Computed values

* PtNiAl2 in I4/mmm, neutral Ni-on-Al antisite (site 2 of 2), 32-atom cell, from the pure elements: DFT-LDA (remark: doubtful: it includes the strain energy of another functional's geometry) defect formation energy 1.4 eV
* ordered Sn₀.₅Ge₀.₅O₂ in P2₁/c, No. 14: DFT (PBEsol) (remark: doubtful: it includes the strain energy of another functional's geometry) energy of formation -1.6 eV per atom
* ordered Ta₀.₅Nb₀.₅As₀.₅P₀.₅(100) slab in Imm2, No. 44, 6.7 Å thick: DFT (PBE) density of states within about 0.2 eV of the Fermi level 0.622 states/eV per atom
* MoSi2-type Hf2Cu in I4/mmm, (110) surface, 4.4 Å film: DFT (PBE) (remark: doubtful: it includes the strain energy of another functional's geometry) surface energy 1.9 J/m²
* M-type LuTaO₄ in C2/c, No. 15, Ca_Lu, substituted fraction x = 1/4: WC (remark: doubtful: the moment doesn't fit the electron count, so bands are partly filled on this k-mesh) net spin moment of the cell 0.868 μB, largest spin moment on one atom 0.086 μB
* RuNi in R-3m: r2SCAN meta-GGA density of states within about 0.2 eV of the Fermi level 1.223 states/eV per atom, mean Fermi velocity 3.964 10⁵ m/s
* Mn₂P (manganese phosphide) in P6̄2m, No. 189, (101̄0) facet, 15.6 Å thick: DFT (PBEsol) density of states within about 0.2 eV of the Fermi level 0.863 states/eV per atom, spin polarisation near the Fermi level 18.41 %, largest spin moment on one atom 2.506 μB
* InAlO₃ (indium aluminum oxide) in C2/m, No. 12, Al_In×, 30-atom supercell, referenced to the pure elements: r2SCAN+D3(BJ) (remark: doubtful: it includes the strain energy of another functional's geometry) defect formation energy -2.6 eV
* CuAu2 in C2/c, (001) surface, 11.4 Å film: EAM (force field) surface energy 1.3 J/m²
* TiSi in Cmmm, (010) surface, 16.4 Å film: r2SCAN meta-GGA work function 3.5 eV
* Nb2AsP in Imm2: PET-MAD-S 1.6 (machine-learned potential) bulk modulus 163 GPa
* SnS₂ (tin sulfide), Sn_S× in a sheet, supercell size: 36 atoms, chemical potential limit: Sn-rich: AM05 defect formation energy 2.0 eV
* 2H-WSSe, two-dimensional crystal, 3 ML: r2SCAN meta-GGA (remark: doubtful) ionization potential 5.9 eV
* ordered HfSn₀.₅Si₀.₅O₄ in I4̄m2, No. 119, Bi_Hf (4-fold site), substituted fraction x = 1/4: DFT (PBE) (remark: doubtful) net spin moment of the cell 0.000 μB, largest spin moment on one atom 0.000 μB
* Sc₅InN₆ (scandium indium nitride) in Cmmm, No. 65, Mn_Sc (site 1 of 3), substituted fraction x = 1/10: r2SCAN meta-GGA substitution energy 3.8 eV
* HfNbCN(112̄0) slab in R3m, No. 160, 6.3 Å thick: DFT (PBE) (remark: doubtful: it includes the strain energy of another functional's geometry) surface energy 3.0 J/m²
* YScInN3 in Imm2, under -1% of biaxial strain in the (100) plane: DFT (PBE) calculated widest gap near the Fermi level 0.623 eV, calculated gap between filled and empty levels 0.623 eV
* Fe₃Rh₃SiGe₂ in P6̄, No. 174: rev-vdW-DF2 (remark: doubtful: it includes the strain energy of another functional's geometry) energy of formation -0.2 eV per atom
* monoclinic WO3 in P21/c, neutral W vacancy (site 1 of 2), 32-atom cell, O-rich: r2SCAN meta-GGA (remark: doubtful: it includes the strain energy of another functional's geometry) defect formation energy 3.6 eV
* hcp Co(0001) slab, 10.1 Å thick: DFT (PBEsol) work function 4.9 eV [experiment: work function = 5.1 eV (hcp, (0001) face, 300 K, photoemission)]
* In₄Sb₃N in P4̄3m, No. 215: DFT-LDA volume 28 Å³ per atom
* ScGaAlN₃ (scandium gallium aluminum nitride) in P3m1, No. 156: MACE-MPA-0 (machine-learned potential) energy of formation -1.2 eV per atom
* ordered Ge₀.₉Sn₀.₁ in R3m, No. 160: DFT (PBE) density of states within about 0.4 eV of the Fermi level 0.056 states/eV per atom
* beta-MoGe₂, Pb_Mo, 1-in-9 doping, with +1% equibiaxial strain parallel to (001): SevenNet-l3i5 (machine-learned potential) substitution energy 4.1 eV